Simulation summary

At the rev-vdW-DF2 level, C [R-3m, no. 166] shows a V/N of 9.0 Å^3/atom. Experimentally, C (Fd-3m) has a volume of 5.67 Å³/atom (283 K, diffraction).
At the PET-MAD-S 1.6 (machine-learned potential) level, AsSbSTe₂ [C2/m, no. 12] shows a V/N of 29.3 Å^3/atom.
According to PBEsol, hexagonal InGaO3 [P63/mmc] has a V/N of 11.5 Å^3/atom. Measurements on it find a volume of 11.42 Å³/atom (diffraction).
According to GFN1-xTB (tight binding), Al₂Ga₆PAs₇ [Cm, no. 8] has a V/N of 23.2 Å^3/atom.
According to PBEsol, BaSrTi₂O₆ [Fm-3m, no. 225] has a V/N of 12.3 Å^3/atom.
At the PBEsol level, HfNbTiGeO8 [P222] shows a V/N of 10.0 Å^3/atom.
According to SevenNet-l3i5 (machine-learned potential), SnCd₂F₆ [I4/mmm, no. 139] has a V/N of 14.7 Å^3/atom.
According to SevenNet-0+D3(BJ) (machine-learned potential), scheelite-type AgReO₄ has a V/N of 14.4 Å^3/atom. In experiments on it, the volume is 14.18 Å³/atom (297 K, diffraction).
According to LDA, NbMoCo₂Si₂ [Pmn2₁, no. 31] has a V/N of 12.4 Å^3/atom.
According to rev-vdW-DF2, W₃MoS₅TeSe₂ [Pm, no. 6] has a V/N of 19.7 Å^3/atom.
At the MACE-MPA-0+D3(BJ) (machine-learned potential) level, In₃Al₃Sb₃PAs₂ [Cm, no. 8] shows a V/N of 27.7 Å^3/atom.
At the PBE level, In₃Ga₃As₂P₃Sb [Pm, no. 6] shows a V/N of 26.1 Å^3/atom.